Computed values

| crystal | symmetry | case | theory | remark | highest phonon wavenumber at q = 0 (without LO–TO splitting) [1/cm] | measured |
|---|---|---|---|---|---|---|
| Zr$_2$Co$_2$Ni | No. 71 | - | hybrid DFT (HSE06) | doubtful: it relaxed to a cell whose proportions differ from the given one's by over 8%; without LO-TO splitting | 347 | - |
| alpha-Ti | - | under biaxial strain of +1.2% in the (10-10) plane | DFT (r2SCAN) | without LO-TO splitting | 154 | - |
| CaMgAsCl | R-3m | - | rVV10 | without LO-TO splitting | 280 | - |
| Mo$_2$W$_5$ | No. 166 | with the lattice vectors of Ta$_2$W$_5$ | DFT (r2SCAN) | without LO-TO splitting | 225 | - |
| Nb$_3$Mn$_2$Pd | No. 123 | - | DFT-PBEsol | without LO-TO splitting | 282 | - |
| rock-salt MgO | - | +1.6% uniaxial deformation along [110] | DFT (r2SCAN) | without LO-TO splitting | 417 | unstrained MgO (rocksalt, Fm-3m): highest zone-centre phonon = 401 cm⁻¹ (powder, IR absorption) |
| Rh$_3$Zn$_2$Sb | No. 164 | +3% uniaxial deformation along [11-20] | DFT-PBEsol | without LO-TO splitting | 213 | - |
| SnGeO2 | P4/nmm | - | rVV10 | without LO-TO splitting | 506 | - |
| TiRu$_7$ | No. 35 | - | DFT-PBEsol | without LO-TO splitting | 273 | - |
| K$_2$ZnCl$_4$ | No. 139 | with the lattice vectors of Rb$_2$ZnCl$_4$ | hybrid DFT (HSE06) | without LO-TO splitting | 202 | - |
| ReInAl2 | I4/mmm | on the lattice of MnInAl2 | DFT (r2SCAN) | without LO-TO splitting | 304 | - |
| ordered InSe$_{0.75}$S$_{0.25}$ | No. 160 | P = 1 GPa | rVV10 | without LO-TO splitting | 252 | - |